First-principles data

Experiment gives NaNbS2 (P63/mmc) a volume of 17.81 Å³/atom (diffraction). We ran HISS+SOC on NaNbS2 (P-6m2, No. 187) and found that its mean atomic volume is 18 Å³ per atom.
Measurements on unstrained BaAl2O4 (P6322) find a volume of 14.82 Å³/atom (diffraction). When paraelectric barium aluminum oxide (-1.2% biaxial strain in the (0001) plane) is calculated with DFT-r2SCAN, the mean atomic volume is 15 Å³ per atom.
We ran DFT-PBEsol on Al2NP (Pmn2_1, No. 31) and found that its mean atomic volume is 15 Å³ per atom.
When Sn4B2TeSe (P-6m2, No. 187) is calculated with PET-MAD-S 1.6 (machine-learned potential), the mean atomic volume is 21 Å³ per atom.
When In5GaSb5As (P3m1) (+1.5% biaxial strain in the (0001) plane) is calculated with PET-OMAD-S+D3(BJ) (machine-learned potential), the mean atomic volume is 32 Å³ per atom.
We ran DFT-HSE06 on CoNi3Sn2 (P-3m1, No. 164) (-1.2% biaxial strain in the (0001) plane) and found that its mean atomic volume is 13 Å³ per atom.
In the lab, CO2 (Pa-3) at ambient pressure shows a volume of 14.82 Å³/atom (150 K, diffraction). When CO2 (C2/c) (at 1.5 GPa) is calculated with r2SCAN+D3(BJ), the mean atomic volume is 13 Å³ per atom.
We ran DFT-r2SCAN on CoPtV2Si4 (Pm) (remark: doubtful: it relaxed to a cell whose proportions differ from the given one's by over 8%) and found that its mean atomic volume is 13 Å³ per atom.